DFT results

| Crystal | Space group | Case | Theory | Result | experiment |
|---|---|---|---|---|---|
| HfAl₂PbO₆ | I-42m, No. 121 | pressurized to 10 GPa | PBEsol | unit-cell parameter a 5.122 Å; lattice parameter c 7.524 Å; density 9.012 g/cm3; average nearest-neighbor distance 1.970 Å; smallest first-neighbour distance of oxygen 1.881 Å; distance from O to its farthest first-shell neighbor 2.097 Å | - |
| Ga2Al2N3As | Cm | +2% biaxial strain in the (010) plane | LDA | unit-cell parameter a 12.54 Å; b-axis lattice constant 3.266 Å; lattice parameter c 5.848 Å; density 4.813 g/cm3; average nearest-neighbor distance 2.002 Å; smallest first-neighbour distance of aluminum 1.931 Å | - |
| Ni₇Gd₃BC | P6₃/mmc, No. 194 | - | PBE+U | unit-cell parameter a 5.148 Å; lattice parameter c 14.12 Å | - |
| Sc3InN4 | Cmmm | +2% uniaxial strain along [001] | PBE | unit-cell parameter a 6.407 Å; b-axis lattice constant 9.097 Å; lattice parameter c 3.295 Å; density 5.287 g/cm3; average nearest-neighbor distance 2.255 Å; smallest first-neighbour distance of indium 2.335 Å | - |
| rock-salt aluminum nitride | - | -1% strain applied along the [111] axis | PBEsol | unit-cell parameter a 4.044 Å; density 4.118 g/cm3; average nearest-neighbor distance 2.022 Å; smallest first-neighbour distance of nitrogen 2.022 Å; distance from N to its farthest first-shell neighbor 2.022 Å; mean transverse strain ε_trans 0.088 % | unstrained AlN (point group 6mm, P63mc): density 3.26 g/cm³; unstrained AlN (rock-salt (B1), Fm-3m): a = 4.045 Å (X-ray powder diffraction) |
| Ge3C | R3m | at 12 GPa | PBE | unit-cell parameter a 3.492 Å; lattice parameter c 17.98 Å; density 6.032 g/cm3; average nearest-neighbor distance 2.078 Å; smallest first-neighbour distance of carbon 1.964 Å; distance from C to its farthest first-shell neighbor 2.091 Å | - |
| GaIn₂ScO₆ | R3, No. 146 | - | LDA | unit-cell parameter a 5.288 Å; lattice parameter c 14.09 Å; density 6.430 g/cm3; average nearest-neighbor distance 2.014 Å | - |
| 4H-Ge | P63/mmc | - | PBEsol | unit-cell parameter a 4.016 Å; lattice parameter c 13.15 Å; density 5.251 g/cm3; average nearest-neighbor distance 2.457 Å | a = 3.99, c = 13.107 Å (4-layer polytype, powder X-ray diffraction refinement); Ge (diamond cubic, Fd-3m): density 5.323 g/cm³ (293 K) |
| ZrAg₂BaTe₄ | Cmm2, No. 35 | pressurized to 4 GPa | PBE | unit-cell parameter a 8.642 Å; b-axis lattice constant 10.18 Å; lattice parameter c 5.594 Å; density 6.443 g/cm3; average nearest-neighbor distance 2.821 Å; smallest first-neighbour distance of tellurium 2.708 Å | - |
| PdLi₂O₂ | Immm, No. 71 | (100)-plane biaxial strain: +2% | PBE | unit-cell parameter a 2.995 Å; b-axis lattice constant 3.872 Å; lattice parameter c 9.440 Å; density 4.621 g/cm3; average nearest-neighbor distance 2.005 Å; smallest first-neighbour distance of oxygen 1.991 Å | PdLi2O2 (Immm): a = 2.975, b = 3.74, c = 9.354 Å (diffraction, on the paper's own axes); unstrained PdLi2O2 (Li2CuO2 type, Immm): density 4.85 g/cm³ (single crystal, X-ray density, single-crystal X-ray diffraction) |
| diiron boride | I4/mcm, No. 140 | ferromagnetic order | LDA | unit-cell parameter a 4.944 Å; lattice parameter c 4.042 Å; density 8.236 g/cm3; average nearest-neighbor distance 2.081 Å | Fe2B (tetragonal, I4/mcm): a = 5.08, c = 4.25 Å, density 7.3 g/cm³ |
| Al₂InScN₄ | Pm, No. 6 | - | PBE | unit-cell parameter a 5.199 Å; b-axis lattice constant 3.314 Å; lattice parameter c 5.914 Å; density 4.396 g/cm3; average nearest-neighbor distance 1.957 Å; lattice angle β of the conventional cell 90.16 deg | - |
| InGaAlAs3 | Pmm2 | - | PBEsol | unit-cell parameter a 4.110 Å; b-axis lattice constant 12.35 Å; lattice parameter c 5.808 Å; density 4.916 g/cm3; average nearest-neighbor distance 2.488 Å; smallest first-neighbour distance of arsenic 2.453 Å | - |
| Sc3GaO6 | R3 | at 12 GPa | LDA | unit-cell parameter a 5.124 Å; lattice parameter c 13.45 Å; density 4.896 g/cm3; average nearest-neighbor distance 1.956 Å; smallest first-neighbour distance of oxygen 1.908 Å; distance from O to its farthest first-shell neighbor 2.141 Å | - |
| Ni₂Fe | Fmmm, No. 69 | - | PBE | unit-cell parameter a 3.557 Å; b-axis lattice constant 3.559 Å; lattice parameter c 10.58 Å; density 8.587 g/cm3; average nearest-neighbor distance 2.503 Å | Ni2Fe (awaruite, Pm-3m): density 8.1 g/cm³ (natural mineral, specific gravity, minor Co, S and SiO2) |
| Al₃GaAsSb₃ | Cm, No. 8 | (100)-plane biaxial strain: -2% | PBEsol | unit-cell parameter a 14.29 Å; b-axis lattice constant 4.188 Å; lattice parameter c 7.244 Å; density 4.594 g/cm3; average nearest-neighbor distance 2.542 Å; smallest first-neighbour distance of aluminum 2.470 Å | - |
| GaAl2B3N6 | P3m1 | at 4 GPa | r²SCAN+rVV10 | unit-cell parameter a 2.780 Å; lattice parameter c 14.36 Å; density 4.150 g/cm3; average nearest-neighbor distance 1.715 Å; smallest first-neighbour distance of nitrogen 1.564 Å; distance from N to its farthest first-shell neighbor 1.929 Å | - |
| SnAgAuPd | R-3m, No. 166 | pressurized to 5 GPa | PBE | unit-cell parameter a 4.636 Å; lattice parameter c 22.82 Å; density 12.43 g/cm3; average nearest-neighbor distance 2.831 Å; mean bond length between the Sn site and its 8 nearest neighbours 2.843 Å | - |
| TiZrHf₂O₈ | P2, No. 3 | - | r2SCAN | unit-cell parameter a 5.564 Å; b-axis lattice constant 5.570 Å; lattice parameter c 5.869 Å; density 6.462 g/cm3; average nearest-neighbor distance 2.006 Å; lattice angle β of the conventional cell 118.2 deg | - |
| stannite copper cadmium germanium selenide | - | (001)-plane biaxial strain: -3.6% | r2SCAN | unit-cell parameter a 5.568 Å; lattice parameter c 11.62 Å; density 5.790 g/cm3; average nearest-neighbor distance 2.421 Å; smallest first-neighbour distance of germanium 2.397 Å; distance from Ge to its farthest first-shell neighbor 2.397 Å | unstrained Cu2CdGeSe4 (stannite, I-42m): density 5.707 g/cm³ (300 K, X-ray); unstrained Cu2CdGeSe4 (α, stannite type, I-42m): a = 5.747 Å |
| β-germanium nitride | P6₃/m, No. 176 | -1.6% strain applied along the [0001] axis | PBE | unit-cell parameter a 8.155 Å; lattice parameter c 3.064 Å; density 5.154 g/cm3; average nearest-neighbor distance 1.845 Å; smallest first-neighbour distance of nitrogen 1.844 Å; distance from N to its farthest first-shell neighbor 1.864 Å | unstrained Ge3N4 (rhombohedral, R-3): density 5.25 g/cm³ (pycnometry); unstrained Ge3N4 (β, P63/m): a = 8.028, c = 3.077 Å |
| Sn₂Pb₂S₂TeSe | Pmm2, No. 25 | (001)-plane biaxial strain: +2% | PBE | unit-cell parameter a 4.368 Å; b-axis lattice constant 6.277 Å; lattice parameter c 17.95 Å; density 6.226 g/cm3; average nearest-neighbor distance 2.921 Å; smallest first-neighbour distance of selenium 3.029 Å | - |
| VTiO₄ | Cmmm, No. 65 | - | PBEsol | unit-cell parameter a 6.440 Å; b-axis lattice constant 6.501 Å; lattice parameter c 2.875 Å; density 4.492 g/cm3; average nearest-neighbor distance 1.919 Å; smallest first-neighbour distance of titanium 1.929 Å | - |
| trigonal Se | P3221 | at 1 GPa | PBE+D3(BJ) | unit-cell parameter a 3.979 Å; lattice parameter c 5.147 Å; density 5.574 g/cm3; average nearest-neighbor distance 2.453 Å; smallest first-neighbour distance of selenium 2.453 Å; distance from Se to its farthest first-shell neighbor 2.453 Å | Se (hexagonal (metallic), P3121) at ambient pressure: density 4.79 g/cm³; Se (γ, hexagonal, P3121) at ambient pressure: a = 4.36 Å |